Computed values

triclinic Ge20H46N2O2Zn2 (P-1) by mBEEF (remark: doubtful: it includes the strain energy of another functional's geometry) -> formation energy per atom -0.01 eV/atom
trigonal Sn2BaTe3 (P-3m1) by SCAN (remark: doubtful: it includes the strain energy of another functional's geometry) -> formation energy per atom -0.74 eV/atom
hexagonal Ag3Dy3Si2Ge (P-62m) by PET-OMat-S (machine-learned potential) -> formation energy per atom -0.61 eV/atom
tetragonal AlB4N5 (I-4) by PET-MAD-S 1.6 (machine-learned potential) -> formation energy per atom -1.24 eV/atom
trigonal AlGa5N2P4 (P3m1) by DFT (PBEsol) -> formation energy per atom -0.29 eV/atom
tetragonal CuTiMn (P4/nmm) by PET-OMat-S (machine-learned potential) -> formation energy per atom 0.00 eV/atom
rhombohedral BiCa3O6 (R-3) by DFT (r2SCAN) -> formation energy per atom -2.23 eV/atom
GdCoAl4 (Cmcm) by DFT (r2SCAN) (remark: doubtful: it includes the strain energy of another functional's geometry) -> formation energy per atom -0.49 eV/atom
hexagonal ZnAuRh2Ba4 (P-6m2) by DFT (r2SCAN) -> formation energy per atom -0.39 eV/atom
tetragonal Ga2Co4VMg (P4/mmm) by MS0 (remark: doubtful: it includes the strain energy of another functional's geometry) -> formation energy per atom -0.36 eV/atom
triclinic PdCo2Se4 (P-1), P-1 order by hybrid DFT (HSE06) (remark: doubtful: it includes the strain energy of another functional's geometry) -> formation energy per atom -0.24 eV/atom
orthorhombic SnGaZnSb3 (Imm2) by hybrid DFT (HSE06) -> formation energy per atom -0.13 eV/atom
orthorhombic InAuAgBa2 (Imm2) by DFT (LDA) (remark: doubtful: it includes the strain energy of another functional's geometry) -> formation energy per atom -0.51 eV/atom
ZrSnPt3Se10 (P3m1) by DFT (LDA) (remark: doubtful: it includes the strain energy of another functional's geometry) -> formation energy per atom -0.55 eV/atom
monoclinic SnMn (C2/m) by AM05 (remark: doubtful: it includes the strain energy of another functional's geometry) -> formation energy per atom 0.13 eV/atom
tetragonal Al2ZnCuY (I4mm) by OFR2 (remark: doubtful: it includes the strain energy of another functional's geometry) -> formation energy per atom -0.47 eV/atom
triclinic Al4InAsPSb3 (P1), P1 order with 60% unlike pairs by DFT (LDA) (remark: doubtful: it includes the strain energy of another functional's geometry) -> formation energy per atom -0.25 eV/atom
tetragonal Pd3MnLa2P4 (P-4m2) by DFT (r2SCAN) (remark: not the ground state) -> formation energy per atom -1.06 eV/atom
tetragonal AlPt3 (I4/mmm) by PET-OMAD-S (machine-learned potential) -> formation energy per atom -0.61 eV/atom; vs measured: AlPt3 (P4/mbm): formation enthalpy = -280 kJ/mol (quoted from the de Boer 1988 and Pretorius 1991 compilations)
orthorhombic PtCaP (Pmc21) by hybrid DFT (HSE06) -> formation energy per atom -1.29 eV/atom
In3Al2N2P3 (R3m) by DFT (r2SCAN) -> formation energy per atom -0.38 eV/atom
NbMoSi3C5 (P3m1) by SevenNet-l3i5 (machine-learned potential) -> formation energy per atom 0.01 eV/atom
trigonal Nb2Zr2CN (P3m1) by hybrid DFT (HSE06) (remark: doubtful: it includes the strain energy of another functional's geometry) -> formation energy per atom -0.90 eV/atom
tetragonal CuAl2 (I4/mmm) by DFT (r2SCAN) -> formation energy per atom -0.09 eV/atom; vs measured: CuAl2 (I4/mcm): formation enthalpy = -9.75 kcal/mol (298 K)
cubic InGd3O (Pm-3m) by DFT (PBEsol) -> formation energy per atom -1.52 eV/atom
tetragonal B4NPAs2 (P-4m2) by SCAN -> formation energy per atom -0.08 eV/atom
orthorhombic CoAgRu (Pmm2) by TPSS -> formation energy per atom 0.42 eV/atom
rhombohedral CuMgSSe (R3m) by r2SCAN+SOC -> formation energy per atom -0.80 eV/atom
rhombohedral SnVO2 (R-3m) by hybrid DFT (HSE06) -> formation energy per atom -1.92 eV/atom
HfZrO4 (Pc) by DFT (PBEsol) -> formation energy per atom -3.61 eV/atom
monoclinic Bi2Zn3S2Cl8 (C2/m) by r2SCAN+D3(BJ) -> formation energy per atom -1.08 eV/atom
hexagonal AlAgNb4C2 (P-6m2) by BLYP (remark: doubtful: it includes the strain energy of another functional's geometry) -> formation energy per atom -0.41 eV/atom